Task: estimate the GGA-PBE result for PtS2 (P-3m1) (remark: doubtful: the gap is so narrow that the bands may be crossed or inverted).
Answer: calculated smallest direct gap 0.789 eV

Task: estimate the HSE06@PBE result for SnGeSi14 (P-42m, no. 111) (+0.8% biaxial strain in the (001) plane).
Answer: calculated smallest direct gap 0.833 eV

Q: What does HSE06 hybrid DFT give for CdHgSeTe (R3m, no. 160) (on the lattice of MgHgSeTe)?
A: The calculated smallest direct gap is 0.504 eV.

Q: What does GGA-PBE give for Sc5AlN6 (C2/m, no. 12)?
A: The calculated smallest direct gap is 0.724 eV.

Q: What does HSE06 hybrid DFT give for CdHg2S3 (P3m1, no. 156) (on the lattice of CdHg2Se3)?
A: The calculated smallest direct gap is 0.649 eV.

Q: What does GW (G0W0@PBE) give for cuprite Cu2O (+1.5% biaxial strain in the (001) plane)?
A: The calculated smallest direct gap is 0.977 eV.
In the lab, unstrained Cu2O (cuprite, Pn-3m) shows a band gap of 2.17 eV (single crystal, 1.2 K, optical absorption).

Q: What does PW91 give for tetragonal PbTiO3 (P4mm, no. 99)?
A: The calculated smallest direct gap is 2.233 eV.

Task: estimate the HSE06 hybrid DFT result for Sn5Pb3O8 (P4mm, no. 99).
Answer: calculated smallest direct gap 1.368 eV

Q: What does HSE06@PBE give for Ga3AlP4 (Pmm2, no. 25) (-3% uniaxial strain along [001])?
A: The calculated smallest direct gap is 2.030 eV.

Q: What does GGA-PBEsol give for GeSiO4 (P2_1/c, no. 14) (+2% uniaxial strain along [001], other dimensions held)?
A: The calculated smallest direct gap is 2.253 eV.

Q: What does GGA-PBEsol give for zircon-type LuVO4 (I41/amd)?
A: The calculated smallest direct gap is 2.875 eV.
In experiments on it, the band gap is 3.8 eV (single crystal).

Task: estimate the TPSS result for NaBiSSe (I4_1md, no. 109).
Answer: calculated smallest direct gap 0.973 eV